Simulation summary

| crystal | symmetry | case | theory | remark | result | experimental value |
|---|---|---|---|---|---|---|
| Ba2YF7 | C2/c | - | r²SCAN0 | without LO-TO splitting | maximum zone-center phonon frequency (no LO-TO splitting) 424 1/cm | - |
| Sr<sub>2</sub>Bi<sub>2</sub>S<sub>5</sub> | P-3m1 | - | r²SCAN+rVV10 | - | compression modulus 40 GPa | - |
| A15 V<sub>3</sub>Sb | - | - | r2SCAN | - | shear modulus 86 GPa; Young's modulus 225 GPa | - |
| Sb<sub>2</sub>Se | P-3m1 | - | HSE06+D3 | - | ρ 6.64 g/cc; energy relative to competing phases 26 meV atom⁻¹ | - |
| Y3Co8Sn4 | P63mc | - | r2SCAN | the magnetic order is undecided | max. atomic moment 1.98 μB; μ<sub>0M</sub> 0.00 T; Fermi-level spin polarization magnitude 0.00 % | saturation moment per atom 0.1693 μB (polycrystal, 2 K, isothermal magnetisation) |
| Cs<sub>2</sub>NiO<sub>2</sub> | I4/mmm | - | r²SCAN+U | - | calculated E<sub>P</sub> at the smallest direct gap 0.00 eV; calculated energy of the absorption threshold above the fundamental gap 0.03 eV; refractive-index anisotropy at 589 nm 0.433; refractive index at 589 nm 1.98 | - |
| Ag2MgGeSe4 | I-4 | - | r2SCAN | - | volume 25.8 Å^3/atom | - |
| Ag2CdSiTe3S | Cm | gap: own, wavelength: 589, thickness: 500 | r²SCAN with independent particles and HSEsol's gap, where absorption reaches 1 per μm | by direct transitions alone, 0.28 eV above the indirect gap | E(α = 1 μm⁻¹) 1.43 eV | - |
| Sm<sub>2</sub>Ge<sub>2</sub>O<sub>7</sub> | C2/m | - | a photodiode's simulation (drift-diffusion, with HSE06's gap and AMSET on r²SCAN's bands) | - | photodiode f<sub>3dB</sub> 1.91 GHz; product of 3 dB bandwidth and QE 1.91 GHz; photodiode saturation current density 267.7 A/cm²; quantum efficiency η at λ = 193 nm 100 % | - |
| Al<sub>5</sub>As<sub>3</sub>Se<sub>3</sub> | Cm | carriers: both | PBEsol, with HSE06's band energies | - | μ<sub>e</sub> (best axis, full e–ph matrix elements) 260 cm²/Vs; product of the electron mobility and the 3/2 power of the relative DOS effective mass 62 cm²/Vs; electron momentum relaxation time 44 fs; abs(S) at n<sub>e</sub> = 10¹⁸ cm⁻³ (same model) 360 uV/K; relative contribution of acoustic phonons to the resistivity for conduction electrons, to the nearest 5 per cent 5 %; conduction-band density-of-states mass from the HSE06 band structure 0.46 m_0 | - |
| LaMoO<sub>4</sub> | C2/c | - | Boltzmann equation in the hybrid HSE06 | without scattering by spins | κ<sub>L</sub> anisotropy (max/min) at 300 K from the HSE06 phonon BTE 1.35; smallest eigenvalue of κ<sub>lat</sub> (HSE06, phonon BTE, T = 300 K) 1.96 W/(m·K); direction-averaged lattice thermal conductivity κ<sub>lat</sub> at 300 K from the HSE06 phonon BTE 2.29 W/(m·K); HSE06 mean lattice thermal conductivity κ<sub>lat</sub> at 300 K including boundary scattering in 20 nm grains 1.57 W/(m·K) | - |
| Si<sub>2</sub>S | Cmcm | - | r²SCAN+D4 | - | net spin moment 0.00 Bohr magnetons per atom | - |